Calculated properties

Formula & Space group & Case & Method & Remark & Result & lab value \\
\hline
D022 TaNi3 & I4/mmm & - & MACE-MPA-0 (machine-learned potential) & - & lowest Γ-point phonon frequency excluding acoustic modes (imaginary reported as negative) 149.2 1/cm & - \\
Pt$_{3}$Pd & I4/mmm & - & MACE-MPA-0 (machine-learned potential) & - & lowest Γ-point phonon frequency excluding acoustic modes (imaginary reported as negative) 91.69 1/cm & - \\
CoNb$_{2}$ & I4/mcm & - & PET-OMat-S (machine-learned potential) & - & formation energy per atom -0.2 eV atom⁻¹ & - \\
TiHfSb & P4/nmm & - & r²SCAN+D3(BJ)-ATM & - & N(E) within ~0.2 eV of E$_{F}$ 0.573 states/eV per atom & - \\
ReB2-type RuB2 & P63/mmc & +1% uniaxial strain along [0001] & HSE06 & - & mean atomic volume 9 Å^3/atom & unstrained RuB2 (Pmmn): volume 8.97 Å³/atom (diffraction) \\
PtHf$_{2}$S$_{3}$Se$_{3}$ & P3m1 & - & r²SCAN+rVV10 & - & formation energy per atom -1.2 eV atom⁻¹ & - \\
GaIn$_{3}$ScN$_{5}$ & R3m & -1.5% isotropic strain within the (0001) plane & PET-MAD-S 1.6+D3(BJ) (machine-learned potential) & - & lowest Γ-point phonon frequency excluding acoustic modes (imaginary reported as negative) 49.31 1/cm & - \\
TiAg$_{2}$Se$_{3}$ & Imm2 & - & MS-B86bl & doubtful & hole eff. mass (directional harmonic avg.) 0.671 m_0 & - \\
NbAlBa$_{2}$O$_{6}$ & Fm$\bar{3}$m & pressure: 3 GPa & r2SCAN & - & lowest Γ-point phonon frequency excluding acoustic modes (imaginary reported as negative) 143.4 1/cm; mean electronic dielectric constant ε$_{∞}$ 4.538; direction-averaged n(0) 2.130; Δn (n$_{e}$ − n$_{o}$) 0.000 & - \\
BeZn2Te3 & P3m1 & at 1 GPa & HSE06 & - & calculated E$_{g}$^dir 2.771 eV & - \\
N$_{2}$IBrCl$_{2}$ & P$\bar{1}$ & - & HSE06+D3(BJ) & - & shear modulus (VRH average) 3.44 GPa; modulus of elasticity (Hill average) 8.66 GPa; ΔH$_{mix}$ relative to NBrCl (P$\bar{1}$) and NICl (P$\bar{1}$) 1.207 meV atom⁻¹; isotropic Poisson ratio (VRH) 0.261 & - \\
LuCuO2 & P63/mmc & - & PBEsol+U & - & mean atomic volume 14 Å^3/atom & - \\
Ga$_{4}$CuPt & P4/mmm & - & HSE06 & doubtful: it includes the strain energy of another functional's geometry & formation energy per atom -0.4 eV atom⁻¹ & - \\
LaPtAu2 & I4/mmm & - & HSE06 & - & N(E) within ~0.2 eV of E$_{F}$ 0.318 states/eV per atom; mean Fermi velocity ⟨v$_{F}$⟩ 6.402 10⁵ m/s; c$_{11}$ 125.4 GPa; c$_{12}$ 118.2 GPa; c$_{13}$ 93.45 GPa; c$_{33}$ 141.3 GPa & - \\
BaSrSbF & P4/nmm & - & r2SCAN & - & effective mass of electrons 1.05 m_0 & - \\
Al3GaS4F4 & P3m1 & - & PET-MAD-S 1.6+D3(BJ) (machine-learned potential) & - & c$_{44}$ 15.03 GPa; highest Γ-point phonon frequency of the simulation cell 822.9 1/cm; ΔH$_{mix}$ relative to GaSF (P3m1) and AlSF (P3m1) -1.454 meV atom⁻¹; isotropic Poisson ratio (VRH) 0.256 & - \\
WCaO$_{3}$ & R$\bar{3}$c & - & MACE-MPA-0 (machine-learned potential) & - & mean atomic volume 13 Å^3/atom & - \\
Bi2Se2IBr & Pm & - & LDA & - & mean atomic volume 31 Å^3/atom & - \\
Al$_{2}$In$_{3}$As$_{5}$ & R3m & - & MACE-MPA-0 (machine-learned potential) & without LO-TO splitting & maximum zone-center phonon frequency (no LO-TO splitting) 332 1/cm & - \\
HfZr2S6 & C2/m & - & r2SCAN & - & mean atomic volume 23 Å^3/atom & - \\
CuInTe2 & I-42d & - & PBE0-1/3 & - & calculated E$_{g}$^dir 2.065 eV & band gap 0.95 eV \\
Ba2LaNbO6 & C2/m & +2% uniaxial strain along [010] & LDA & - & calculated band-gap energy 3.1 eV & - \\
orthorhombic SiS$_{2}$ & - & -2.25% strain applied along the [010] axis & DD-PBE0 & - & calculated band-gap energy 4.5 eV & - \\
Pt$_{4}$SiGe$_{3}$ & Pmm2 & - & SOGGA & - & N(E) within ~0.2 eV of E$_{F}$ 0.842 states/eV per atom & - \\
AuNa$_{2}$Cl & Fm$\bar{3}$m & - & PBEsol & - & formation energy per atom -0.8 eV atom⁻¹ & - \\
InAg$_{4}$La & Cmmm & - & HSE03 & - & lowest Γ-point phonon frequency excluding acoustic modes (imaginary reported as negative) 36.33 1/cm & - \\
InSc$_{3}$O$_{6}$ & R$\bar{3}$ & - & MACE-MPA-0 (machine-learned potential) & - & incompressibility 159 GPa & - \\
double perovskite WCdBa$_{2}$O$_{6}$ & - & - & BEEF-vdW & - & calculated E$_{g}$^dir 3.242 eV & - \\
Zr$_{2}$Te$_{3}$SeCl$_{4}$ & Cm & [100]–[010] shear strain: +4.5% & LDA & - & calculated E$_{g}$^dir 0.968 eV & - \\
Zn$_{2}$HgS$_{3}$ & R3m & - & HSE06 & - & calculated E$_{g}$^dir 1.852 eV & - \\
PtCoY$_{2}$C & P4/mmm & - & rSCAN & - & mean atomic volume 17 Å^3/atom & - \\
Zr$_{5}$TiN$_{6}$ & P4/mmm & - & HSE03+SOC & - & mean atomic volume 12 Å^3/atom & - \\